Simulation summary

We ran HSE on hexagonal barium metatitanate and found that its ΔH_f is -3.2 eV/atom. In the lab, BaTiO3 (P4mm) shows a formation enthalpy of -1659.8 kJ/mol, or -3.4405 eV/atom (298 K).
We ran HSE06+D3 on AgZrIO6 [P312] and found that its computed band-gap energy is 2.2 eV.
When TlB₂F₇ [P-6m2] is calculated with r2SCAN0, the cell volume per atom is 17 Å3/atom.
When GdRh₄B₄ [P4₂/nmc] is calculated with r²SCAN, the ΔH_f is -0.6 eV/atom.
We ran r2SCAN+rVV10 on TaNbMoSe6 [P1] and found that its cell volume per atom is 22 Å3/atom.
We ran r²SCAN on NaVN2 [I-42d] and found that its crystallographic density D_x is 3.15 g/cc and its atomisation energy per atom is 4.74 eV/atom.
We ran GGA-PBE on Be₃MnN₄ [Pmn2₁] and found that its crystallographic density D_x is 3.46 g/cc, its atomisation energy per atom is 5.09 eV/atom and its DOS(E_F) is 0.32 per eV per atom.
When KHfTi₂O₆ [P2₁] is calculated with r2SCAN+U, the computed band-gap energy is 1.2 eV.
When Mg2ZnP2 [P-3m1] (gap: HSE06, wavelength: 589, thickness: 500) is calculated with r2SCAN with independent particles and HSE06's gap, the ε_∞ (IPA) is 9.16.
When La₂Co₂PdP₄ [P-4m2] is calculated with r²SCAN, the ΔH_f is -1.1 eV/atom.
We ran r²SCAN on CoF3 [C2/c] and found that its crystallographic density D_x is 4.01 g/cc, its decomposition energy ΔE_d (compound minus competing phases) is -120 meV/atom and its atomisation energy per atom is 4.00 eV/atom. Experiment gives CoF3 (R-3c) a cohesive energy of 3.77 eV per atom (heats of formation). Experiment gives CoF3 (phase not stated) a density of 3.88 g/cm³ (hexagonal crystals).
When antiperovskite CoNi₃N (compare: elements) is calculated with GGA-PBEsol, the PBEsol band gap is 0.00 eV.
When Mn₃Co₂RuAs₃ [Amm2] is calculated with r²SCAN, the ΔH_f is -0.3 eV/atom.
When K₂Ac₃Te₄ [P-3m1] is calculated with r²SCAN, the cell volume per atom is 44 Å3/atom.
When perovskite calcium ferrate(IV) [Pnma] is calculated with r2SCAN+U, the crystallographic density D_x is 4.46 g/cc, the decomposition energy ΔE_d (compound minus competing phases) is -18 meV/atom and the DOS(E_F) is 0.12 per eV per atom.
When La₂CoRhO₆ [C2/m] is calculated with r2SCAN+U, the ΔH_f is -2.5 eV/atom.
We ran HSE06 with spin-orbit coupling on Tl₃InCl₆ [R-3] and found that its computed band-gap energy is 4.0 eV.
When TaCoB [Pnma] (ISPIN = 1) is calculated with r²SCAN, the cell volume per atom is 11 Å3/atom.
We ran GGA-PBE on Ca2La3Pb3I [P63/mcm] and found that its crystallographic density D_x is 6.94 g/cc, its decomposition energy ΔE_d (compound minus competing phases) is 20 meV/atom, its atomisation energy per atom is 3.72 eV/atom and its DOS(E_F) is 0.26 per eV per atom.
When NiSeO4 [Cmcm] is calculated with PBE+U, the cell volume per atom is 12 Å3/atom. Experiment gives NiSeO4 (Cmcm) a volume of 11.58 Å³/atom (diffraction).
We ran HSE on CeLuPaO6 [Cmcm] and found that its ΔH_f is -3.7 eV/atom.
We ran r²SCAN on Sr2MnAlAsO3 [P4/nmm] and found that its total magnetic moment per atom is 0.0 μ_B/atom.
We ran HSEsol on LiZn₂AlTe₄ [I-4] and found that its total magnetic moment per atom is 0.0 μ_B/atom.
We ran r2SCAN+rVV10 on K2ReI2Cl4 [I4/m] and found that its total magnetic moment per atom is 0.0 μ_B/atom.